Calculated properties

We ran r2SCAN on hexagonal Laves phase Cr2Nb and found that its energy of formation is 0.17 eV per atom. In the lab, Cr2Nb (Fd-3m) shows a formation enthalpy of -8.701 kJ/mol (drop solution calorimetry). We ran HSEsol on rocksalt calcium monoselenide and found that its computed band gap is 2.86 eV. Experiment gives it a band gap of 3.85 eV (NaCl type, single crystal, 2 K, indirect, X conduction band to Γ valence band). When Nb2AsP (space group Pmm2, orthorhombic) is calculated with PET-OMAD-S (machine-learned potential), the lowest optical phonon at the zone centre (negative if imaginary) is 72.31 cm⁻¹. We ran LDA on the ZnHgTe2 (11-20) surface (space group R3m, rhombohedral) (8.9 Å slab) and found that its electron affinity is 3.94 eV.